At the MS0 level, TaWInC (P-6m2) shows an E_f of -0.03 eV per atom. Experimentally, unstrained NbS2 (3-layer polytype, R3m) has a highest zone-centre phonon of 450 cm⁻¹ (Raman spectroscopy). At the GFN1-xTB (tight binding) level, 2H-niobium disulfide (-2.4% biaxial strain in the (0001) plane) (remark: doubtful: it relaxed to a cell whose proportions differ from the given one's by over 8%; without LO-TO splitting) shows an ω_max(Γ) of 374 cm⁻¹. According to r2SCAN meta-GGA, BaSrAg2P2 (P-3m1) (-2.4% biaxial strain in the (0001) plane) has an energy relative to the unstrained structure of 14.38 meV per atom and a mean biaxial stress (tension positive) of -4.056 GPa. According to DFT (PBEsol), Ti4Zn (I4/mmm) has an elastic constant C33 of 154.3 GPa, an elastic constant C44 of 64.87 GPa, an orientationally averaged unscreened plasma frequency of 3.773 eV, an ωp (basal plane) of 4.103 eV, an unscreened plasma frequency along c of 3.008 eV and a (ρλ)_avg over directions of 10.18 10⁻¹⁶ Ω m². According to r2SCAN meta-GGA, Ta2HfMoP4 (P3m1) (remark: doubtful) has a phonon-limited in-plane resistivity ρab at room temperature of 39.98 uOhm cm, a c-axis electron-phonon resistivity at room temperature of 77.42 uOhm cm, an electron-phonon interaction constant lambda of 0.200 and an electronic mean free path at room temperature of 9.358 nm. At the HSE06 hybrid DFT level, LiNbSe3 (R3c) shows a computed Eg of 1.21 eV. At the r2SCAN meta-GGA level, In2Ga3N4Sb (R3m) shows a computed Eg of 0.00 eV. At the DFT (PBEsol) level, Au2LiZn4 (R-3m) shows a bulk modulus K of 96 GPa. At the HSE12s level, Ag4Al (Immm) shows a computed Eg of 0.00 eV. At the PBEsol+DMFT level, MnCoNi3 (Cm) shows a maximum PM-phase persistent d-shell moment of 3.072 μB and a max. instantaneous d moment of 3.354 μB. At the optB88-vdW+SOC level, Zr2VFe3 (R-3m) (at 8 GPa) shows a density of states within about 0.2 eV of the Fermi energy of 1.148 states/eV per atom, a highest spin moment of any atom of 1.149 μB and a maximum on-site orbital magnetic moment (absolute value) of 0.048 μB. According to DFT (PBEsol), HfTa2Ru3 (P4/mmm) has an E_f of -0.43 eV per atom.